Computed values

- monoclinic CaClI in C2/m, #12, at 0.5 gigapascals: PBE0 calculated smallest valence-to-conduction band gap at the same k-point 6.243 eV
- delafossite AgInO2 in R-3m, +1.6% biaxial strain in the (11-20) plane: WC (remark: doubtful: the gap is so narrow that the bands may be crossed or inverted) calculated smallest valence-to-conduction band gap at the same k-point 0.844 eV [measured: unstrained AgInO2 (3-layer polytype, R-3m): smallest direct gap 3.0 eV (powder, diffuse reflectance)]
- orthorhombic NH₄At in Imm2, #44, (001)-plane biaxial strain: +2%: HSE06 hybrid DFT calculated smallest valence-to-conduction band gap at the same k-point 3.814 eV
- monoclinic La₂Ti₂O₇ (lanthanum dititanate) in C2/m, #12: M06-SX calculated smallest valence-to-conduction band gap at the same k-point 6.059 eV [measured: La2Ti2O7 (P21): optical gap 4.0 eV]
- rhombohedral NaInSeTe in R3m, #160: HSE06 hybrid DFT calculated smallest valence-to-conduction band gap at the same k-point 1.270 eV
- cubic Mg₂Si (magnesium silicide) in Fm3̄m, #225: HISS calculated smallest valence-to-conduction band gap at the same k-point 2.918 eV [measured: smallest direct gap 2.17 eV (roughly, at 77 K, by reflectivity)]
- trigonal ordered Na₀.₅Li₀.₅BeSb in P3̄m1, #164, +3.6% axial strain along [112̄0] at fixed cross-section: HSE06 hybrid DFT calculated smallest valence-to-conduction band gap at the same k-point 1.940 eV, strain energy 9.745 meV/atom, stress along the uniaxial loading direction (positive for tension) 4.141 GPa
- orthorhombic ordered Mg₀.₂₅Cd₀.₇₅Se₀.₂₅Te₀.₇₅ in Pmm2, #25: PBE0-1/3 calculated smallest valence-to-conduction band gap at the same k-point 2.925 eV
- monoclinic MgAgInTe₃ in Cm, #8: HSE06 hybrid DFT calculated smallest valence-to-conduction band gap at the same k-point 1.220 eV
- tetragonal ordered KLiSe₀.₅Te₀.₅ in P4mm, #99, +2.4% axial strain along [110] at fixed cross-section: HISS calculated smallest valence-to-conduction band gap at the same k-point 3.530 eV, strain energy 2.199 meV/atom, stress along the uniaxial loading direction (positive for tension) 1.049 GPa
- monoclinic BiAlS₃ in P2₁/m, #11: r²SCAN+rVV10 calculated smallest valence-to-conduction band gap at the same k-point 1.748 eV
- cubic Ra₂CdSeO₆ in Fm3̄m, #225: r2SCAN meta-GGA calculated smallest valence-to-conduction band gap at the same k-point 0.240 eV